Computed values

We ran MACE-MPA-0 (machine-learned potential) on monoclinic Zn<sub>4</sub>HfSnO<sub>8</sub> (P2/m) (remark: without LO-TO splitting) and found that its ω<sub>max</sub>(Γ) is 674 cm-1.
We ran PBE on tetragonal Sn<sub>2</sub>CGe (P-4m2) (remark: without LO-TO splitting) and found that its ω<sub>max</sub>(Γ) is 450 cm-1.
When a 2D sheet of molybdenum(IV) selenide (ε<sub>biax</sub> = +1% in plane) is calculated with revPBE (remark: without LO-TO splitting), the ω<sub>max</sub>(Γ) is 329 cm-1.
We ran EAM (force field) on monoclinic Au<sub>3</sub>Fe (C2/m) (remark: without LO-TO splitting) and found that its ω<sub>max</sub>(Γ) is 185 cm-1.
Experiment gives unstrained K4CdP2 (R-3m) a highest zone-centre phonon of 355 cm⁻¹ (powder, far-infrared absorption). When rhombohedral K<sub>4</sub>CdP<sub>2</sub> (R-3m) ([11-20] axis strained uniaxially by -0.8%) is calculated with PBEsol (remark: without LO-TO splitting), the ω<sub>max</sub>(Γ) is 344 cm-1.
In the lab, unstrained ZnTe (zinc blende, F-43m) shows a highest zone-centre phonon of 177 cm⁻¹ (single crystal, 300 K, off-resonance Raman). We ran BLYP+D3 on ZnTe (F-43m) (+1.2% biaxial strain in the (001) plane) (remark: without LO-TO splitting) and found that its ω<sub>max</sub>(Γ) is 178 cm-1.
We ran PET-MAD-S 1.6 (machine-learned potential) on monoclinic Hf<sub>4</sub>Si<sub>3</sub>Ge (P2/m) (remark: without LO-TO splitting) and found that its ω<sub>max</sub>(Γ) is 360 cm-1.
Measurements on unstrained CaF2 (fluorite, Fm-3m) find a highest zone-centre phonon of 323 cm⁻¹ (single crystal, 300 K, Raman spectroscopy). We ran PBE on fluorite calcium difluoride (biaxial ε<sub>∥</sub> = +2%, (001) plane) (remark: without LO-TO splitting) and found that its ω<sub>max</sub>(Γ) is 312 cm-1.
We ran PBE+D3(BJ) on trigonal InGaN<sub>2</sub> (P3m1) (remark: without LO-TO splitting) and found that its ω<sub>max</sub>(Γ) is 638 cm-1.
We ran PBEsol on CdHg3S3Te (P3m1) (remark: without LO-TO splitting) and found that its ω<sub>max</sub>(Γ) is 274 cm-1.
When trigonal Co<sub>7</sub>Ge<sub>2</sub>Si<sub>2</sub> (P3m1) is calculated with PET-OMat-S (machine-learned potential) (remark: without LO-TO splitting), the ω<sub>max</sub>(Γ) is 421 cm-1.
Measurements on ZnO (P63mc) find a highest zone-centre phonon of 552 cm⁻¹ (the silent B1 mode, at 10 K, by inelastic neutron scattering, on a single crystal). When B3 zinc(II) oxide (+5.4% shear, axes [001] and [110]) is calculated with MACE-MPA-0 (machine-learned potential) (remark: without LO-TO splitting), the ω<sub>max</sub>(Γ) is 357 cm-1.
As measured, unstrained CuO (monoclinic tenorite, C2/c) has a highest zone-centre phonon of 633.5 cm⁻¹ (powder, in situ Raman). When tetragonal copper(II) oxide (P4<sub>2</sub>/mmc) ([001] axis strained uniaxially by -1.2%) is calculated with LDA (remark: without LO-TO splitting), the ω<sub>max</sub>(Γ) is 583 cm-1.
We ran PBEsol on hexagonal SrLa<sub>3</sub>As<sub>3</sub>S (P-6m2) (remark: without LO-TO splitting) and found that its ω<sub>max</sub>(Γ) is 261 cm-1.
We ran PBE on tetragonal CoFeN<sub>2</sub> (P-4m2) (remark: without LO-TO splitting) and found that its ω<sub>max</sub>(Γ) is 655 cm-1.
We ran PET-OMat-S (machine-learned potential) on orthorhombic Cu<sub>3</sub>CTe (Amm2) (remark: doubtful; without LO-TO splitting) and found that its ω<sub>max</sub>(Γ) is 580 cm-1.
We ran PET-OMat-S (machine-learned potential) on orthorhombic ZrTi<sub>2</sub>Si<sub>2</sub>Ge (Cmmm) (remark: without LO-TO splitting) and found that its ω<sub>max</sub>(Γ) is 355 cm-1.
In the lab, AgI (P63mc) shows a highest zone-centre phonon of 112 cm⁻¹ (nanostructure, Raman scattering). We ran r2SCAN on wurtzite silver(I) iodide (remark: without LO-TO splitting) and found that its ω<sub>max</sub>(Γ) is 116 cm-1.
When orthorhombic LaAu (Cmcm) is calculated with r2SCAN (remark: without LO-TO splitting), the ω<sub>max</sub>(Γ) is 122 cm-1.
We ran PET-MAD-S 1.6 (machine-learned potential) on a 2D sheet of BiSc<sub>3</sub>Se<sub>2</sub>Te<sub>4</sub> (remark: without LO-TO splitting) and found that its ω<sub>max</sub>(Γ) is 252 cm-1.
When orthorhombic TaWN<sub>2</sub> (Pmm2) (biaxial ε<sub>∥</sub> = +2%, (010) plane) is calculated with PET-OMat-S (machine-learned potential) (remark: without LO-TO splitting), the ω<sub>max</sub>(Γ) is 554 cm-1.
When trigonal GaAlN<sub>2</sub> (P3m1) (+1.5% strain along [1-100], no Poisson relaxation) is calculated with PET-OMat-S+D3(BJ) (machine-learned potential) (remark: without LO-TO splitting), the ω<sub>max</sub>(Γ) is 695 cm-1.
When monoclinic NbVO<sub>5</sub> (Cm) (biaxial ε<sub>∥</sub> = -1.6%, (001) plane) is calculated with PBEsol (remark: without LO-TO splitting), the ω<sub>max</sub>(Γ) is 989 cm-1.
We ran PBEsol on rhombohedral ScY<sub>2</sub>AlO<sub>6</sub> (R3) (remark: without LO-TO splitting) and found that its ω<sub>max</sub>(Γ) is 641 cm-1.